Task: estimate the GW (G₀W₀@HSE06) result for Cs2AgInCl6 double perovskite [Fm-3m].
Answer: calculated energy gap 3.12 eV

Task: estimate the WC result for ordered PbTe₀.₅Se₀.₅ [P4/mmm, #123] (lattice fixed to that of Ba₂TeSe).
Answer: calculated energy gap 0.00 eV
When unstrained PbTe0.5Se0.5 (alloy, Fm-3m) is measured, the band gap is 0.3 eV (300 K, optical gap).

Task: estimate the HSEsol result for Ta2W6NbMo [Amm2].
Answer: calculated energy gap 0.00 eV

Q: What does HSE06 give for Cu₂In₂SiGeSe₈ [C2, #5]?
A: The calculated energy gap is 1.93 eV.

Q: What does rSCAN give for MgHgPb₂P₄ [I-4, #82]?
A: The calculated energy gap is 0.00 eV.

Q: What does HSE06 give for Ta₄FeP [P4/mcc, #124]?
A: The calculated energy gap is 0.00 eV.

Task: estimate the HSE06 result for Li₂MnSnSe₄ [I-4, #82].
Answer: calculated energy gap 2.58 eV
As measured, Li2MnSnSe4 (orthorhombic) has a band gap of 2.03 eV.

Q: What does DD-r2SCANH give for C₂₂H₁₂N₂O₂S [P-1, #2] (pressure: 1.5 GPa)?
A: The calculated energy gap is 2.13 eV.

Task: estimate the PBEsol result for Ni₂Cu₄Al [R3m, #160] (under biaxial strain of -2.4% in the (0001) plane).
Answer: calculated energy gap 0.00 eV

Q: What does r2SCAN+D3(BJ)+SOC give for Mg₂In₄AlZnSn₄ [I222, #23]?
A: The calculated energy gap is 0.00 eV.

Task: estimate the MVS result for BiAs2ScSe2Te4 [Pm].
Answer: calculated energy gap 0.64 eV

Task: estimate the HSE06 result for EuHCl [P4/nmm, #129].
Answer: calculated energy gap 1.95 eV

Q: What does HSE06+D3 give for In₄Ga₂Se₅S [P3m1, #156] (pressure: 4 GPa)?
A: The calculated energy gap is 1.34 eV.

Q: What does v2-sregTM give for Mn4NiIn5 [P4/mmm]?
A: The calculated energy gap is 0.00 eV.

Q: What does TASK give for KMgBiI6 [P312] (at 3 GPa)?
A: The calculated energy gap is 3.73 eV.

Task: estimate the HSE06 result for Ba₂LaBiO₆ [C2/m, #12].
Answer: calculated energy gap 3.43 eV
As measured, Ba2LaBiO6 (C2/m) has an optical gap of 1.77 eV (monoclinic double perovskite, powder, diffuse reflectance).

Task: estimate the B3LYP result for BaGe₃O₄ [P-62c, #190].
Answer: calculated energy gap 3.65 eV

Task: estimate the HSE06 result for Co₄Ga [I4/m, #87] (under biaxial strain of -2.4% in the (001) plane).
Answer: calculated energy gap 0.00 eV

Task: estimate the HSE06 result for famatinite-type Cu₃SbSe₄ (under biaxial strain of -0.75% in the (110) plane).
Answer: calculated energy gap 0.00 eV
Measurements on unstrained Cu3SbSe4 (I-42m) find a band gap of 0.31 eV.

Q: What does PBEsol give for NbMoCo [P3m1]?
A: The calculated energy gap is 0.00 eV.

Q: What does HSEsol give for LiFeBr2I2 [C2] (+0.75% biaxial strain in the (001) plane)?
A: The calculated energy gap is 2.61 eV.

Task: estimate the rSCAN result for SrSiO₃ [Pm-3m, #221] (under biaxial strain of -1.5% in the (001) plane).
Answer: calculated energy gap 3.84 eV

Q: What does HSE06 give for WAs [Cmcm, #63] (under biaxial strain of -1.5% in the (001) plane)?
A: The calculated energy gap is 0.00 eV.

Q: What does PBEsol give for MgCd2ZnTe4 [R3m] (R3m order with 10% unlike pairs)?
A: The calculated energy gap is 0.88 eV.

Q: What does r2SCAN give for Pd₁₀Au₂SeS [I4/mmm, #139] (+2% strain applied along the [001] axis)?
A: The calculated energy gap is 0.00 eV.

Q: What does LDA give for Ta₃Ni₄ [I4/mmm, #139]?
A: The calculated energy gap is 0.00 eV.

Q: What does PBEsol give for Ba2UZnO6 [Fm-3m] (+4.5% biaxial strain in the (001) plane)?
A: The calculated energy gap is 1.67 eV.

Task: estimate the r2SCAN result for Rb₂CuTlF₆ [Fm-3m, #225] (remark: doubtful).
Answer: calculated energy gap 0.00 eV

Q: What does HSE06 give for ordered YTe₀.₅S₀.₅ [P6₃/mmc, #194]?
A: The calculated energy gap is 0.00 eV.

Q: What does r2SCAN+D3(BJ) give for NbMoWReSe₈ [Pmm2, #25] (under biaxial strain of +1.5% in the (010) plane, other dimensions fixed)?
A: The calculated energy gap is 0.00 eV.

Task: estimate the r2SCAN result for In2PAs [P-4m2].
Answer: calculated energy gap 0.53 eV

Q: What does HSE06 give for Sr₄In₂Hg₆Sn₃Ge₅ [Fmm2, #42]?
A: The calculated energy gap is 0.00 eV.